| Formula | Symmetry | observed | Method | Result |
|---|---|---|---|---|
| Zr3Al | Pm-3m | - | DFT-r2SCAN | isotropic Poisson ratio ν 0.257; elastic constant C12 76.7 GPa; elastic constant C13 76.7 GPa; elastic constant C44 79.2 GPa; elastic constant C66 79.2 GPa |
| germanium | - | Poisson's ratio 0.278 (close to -s12/s11, cube-axis value), C11 128.5 GPa (300 K), C12 48.26 GPa (diamond, single crystal, 298 K, adiabatic), C44 67.08 GPa (single crystal, 300 K) | DFT-r2SCAN | isotropic Poisson ratio ν 0.196; elastic constant C11 127 GPa; elastic constant C12 45.3 GPa; elastic constant C13 45.3 GPa; elastic constant C33 127 GPa; elastic constant C44 67.6 GPa |